At the DFT (r2SCAN) level, CRuZr in P-62m (+2.4% (11-20) biaxial strain, out-of-plane dimension fixed) shows a theoretical electronic band gap of 0.00 eV.
According to DFT (r2SCAN), PbLaSn2O6 in R32 (remark: doubtful: it includes the strain energy of another functional's geometry) has a ΔE_f of -2.11 eV atom⁻¹.
According to DFT-PBEsol, Ge2SSeZr2 in P4mm (remark: doubtful: it includes the strain energy of another functional's geometry) has a ΔE_f of -1.21 eV atom⁻¹.
At the DFT-PBEsol level, rock-salt LaP in Fm-3m (under biaxial strain of +3% in the (001) plane) shows a theoretical electronic band gap of 0.00 eV.
In the lab, BP (F-43m) shows a band gap of 2.1 eV. According to PW91, wurtzite BP has a theoretical electronic band gap of 1.03 eV.
In the lab, Cl6TeTl2 (Fm-3m) shows a volume of 28.68 Å³/atom (diffraction). According to DFT (LDA), Cl6TeTl2 in Fm-3m has a V/N of 25.4 Å³/atom.
According to DFT (r2SCAN), NbO2 in I4_1/a (+1.5% (001) biaxial strain, out-of-plane dimension fixed) has a theoretical minimum direct band gap of 0.780 eV.
Experiment gives SiO2 (P3221) a volume of 12.56 Å³/atom (298 K, diffraction). At the PET-OMAD-S (machine-learned potential) level, α-quartz SiO2 in P3221 shows a V/N of 12.9 Å³/atom.